Formula  Space group  Method  Volume per atom [Å^3/atom]  observed
calcium metaniobate  #62  r2SCAN  12.4  CaNb2O6 (Pbcn): volume 12.41 Å³/atom (diffraction)
Hg2InAs2Se6  P-42c  r²SCAN+rVV10  29.2  -
Ba<sub>4</sub>Ni<sub>3</sub>O<sub>10</sub>  #64  r2SCAN  13.7  -
Tl<sub>2</sub>In<sub>3</sub>Re<sub>5</sub>O<sub>20</sub>  #15  r2SCAN  17.8  -
Ba<sub>4</sub>Sr<sub>5</sub>Mn<sub>8</sub>TiO<sub>27</sub>  #160  r2SCAN  12.8  -
2H-TaS2  P63/mmc  r²SCAN+D4  19.8  volume 19.18 Å³/atom (diffraction)
Rb<sub>2</sub>BeSe<sub>2</sub>  #72  r²SCAN+rVV10  28.8  -
SrZnSi  #194  LDA  22.4  -
ZnZr<sub>4</sub>N<sub>5</sub>  #10  r²SCAN-L  14.0  -
CoIr<sub>2</sub>  #194  r2SCAN  13.3  -
MgBe2N2  P-3m1  r2SCAN  7.6  volume 7.70 Å³/atom (diffraction)
Heusler Ru<sub>2</sub>HfAl  -  r2SCAN  15.1  -
Ag<sub>8</sub>Hg<sub>3</sub>RhSn<sub>4</sub>Te<sub>8</sub>Se<sub>8</sub>  #5  r²SCAN+rVV10  29.7  -
Li₂HgGeO₄  Pmn2₁  r2SCAN  11.8  -
Zn2Be3Te5  Cmc21  r2SCAN  25.0  -
Hg<sub>10</sub>GeTcSe<sub>4</sub>S<sub>8</sub>  #7  r²SCAN+rVV10  25.5  -
NaAg<sub>2</sub>Al<sub>3</sub>F<sub>12</sub>  #63  HSE06  12.7  -
LaBi<sub>2</sub>CuO<sub>4</sub>Br<sub>2</sub>  #21  HSE06  20.6  -
dialuminum tritelluride  #164  r²SCAN+rVV10  33.0  -
Ba2Sr2Be2(CN2)3N2  P4/mbm  r2SCAN  14.2  -
NiCu<sub>2</sub>Al<sub>3</sub>  #164  r2SCAN  12.4  -
PtCO<sub>3</sub>  #11  HSE06+D3  12.1  -
La<sub>2</sub>Zn<sub>17</sub>  #166  r2SCAN  16.3  volume 16.89 Å³/atom (diffraction)
Li2Ba3(O2)4  C2/c  HSE06  14.4  -
Sr<sub>2</sub>CaSn<sub>2</sub>O<sub>7</sub>  #36  r²SCAN+rVV10  13.7  -
Pb<sub>2</sub>Y<sub>7</sub>Bi<sub>6</sub>CdTe<sub>24</sub>  #160  r²SCAN+rVV10  34.6  -
CuAl<sub>3</sub>O<sub>6</sub>  #33  r2SCAN  9.2  -
K<sub>3</sub>La<sub>2</sub>Cd<sub>4</sub>As<sub>3</sub>Se<sub>4</sub>  #164  r2SCAN  29.5  -
LaInTi2Sb2O12  P312  r2SCAN  12.6  -
MgPdSe  #216  r2SCAN  19.1  -
Mn<sub>11</sub>CoP<sub>23</sub>N  #1  r2SCAN  13.4  -
In3W4Se11  P3  vdW-DF3-opt2  23.3  -